Computed values

Compound  Symmetry  Case  Method  Remark  Incompressibility [GPa]  lab value
cubic CaLaAuCd  No. 216  using the CaLaAuZn cell parameters  r²SCAN  -  72  -
orthorhombic Cr2O  No. 60  using the Cr2N cell parameters  r²SCAN  -  300  -
tetragonal Ti4CrN5  No. 139  -  MACE-MPA-0 (machine-learned potential)  -  241  -
rhombohedral CaSn2Bi2  No. 166  -  GGA-PBEsol  -  40  -
hexagonal MnWN2  No. 194  -  r²SCAN  doubtful  267  -
triclinic Li7In  No. 2  -  GGA-PBEsol  -  19  -
trigonal TeBiCl  No. 156  -  MACE-MPA-0+D3(BJ) (machine-learned potential)  -  23  TeBiCl (hexagonal layered low-pressure phase, P63mc): bulk modulus 29 GPa (high-pressure powder XRD)
Ba3As2S8  P-3m1  -  PET-MAD-S 1.6+D3(BJ) (machine-learned potential)  -  36  -
cubic LaAu4Ag  No. 216  -  PET-OMat-S (machine-learned potential)  -  100  -
Sr4Bi2S  I4/mmm  -  MACE-MPA-0 (machine-learned potential)  -  26  -
tetragonal Sc3Au4  No. 139  using the Sc3Cu4 cell parameters  r²SCAN  doubtful: the result may have an error that comes from the set-up or the analysis  165  -
rhombohedral SrHgS2O8  No. 148  -  r²SCAN  -  64  -
orthorhombic MoTeSe  No. 31  -  GGA-PBEsol  -  112  -
tetragonal Ta2NbAl5  No. 139  -  GGA-PBEsol  -  147  -
Hg2Cd2S2TeSe  P1  -  Stillinger-Weber (force field)  -  55  -
Ga7P6Sb  Cm  -  PET-OMAD-S (machine-learned potential)  -  73  -
cubic CaCuBi  No. 216  -  PET-OMat-S (machine-learned potential)  -  51  -
orthorhombic CoPt6Mn5  No. 65  -  PET-OMat-S (machine-learned potential)  -  147  -
tetragonal TiNb2Sn  No. 131  -  HSE  doubtful: the cell is unstable against strain in DFT  159  -
Hf4IrZn3  Pmmm  -  r²SCAN  -  142  -
tetragonal CdCrRh2  No. 123  -  GGA-PBEsol  -  206  -
monoclinic In2HgTe2  No. 11  -  PET-OMAD-S (machine-learned potential)  -  34  -
trigonal BaNbSbO6  No. 149  -  PET-OMAD-S (machine-learned potential)  -  87  -
Ca3AsBrCl2  P4/mmm  on the lattice of Ca3PBrCl2  BLYP  -  39  -
CaBaP2Te3Se3  P1  -  PET-MAD-S 1.6+D3(BJ) (machine-learned potential)  -  26  -
monoclinic Pd5PtC2  No. 5  -  MACE-MPA-0 (machine-learned potential)  -  148  -
monoclinic La2W2C3  No. 12  -  SevenNet-l3i5 (machine-learned potential)  -  122  -
orthorhombic CoPtPd2  No. 47  -  EAM (force field)  -  245  -
tetragonal Ta3Ir4Ti  No. 123  -  MACE-MPA-0 (machine-learned potential)  -  270  -
orthorhombic Li4FeN2 (lithium nitridoferrate(II))  No. 71  -  r²SCAN  doubtful: this method may have relaxed the cell to another structure than the given one  51  -
orthorhombic EuPtAl2  No. 63  -  r²SCAN  -  67  -
tetragonal ScIrCo2  No. 123  -  MACE-MPA-0 (machine-learned potential)  -  155  -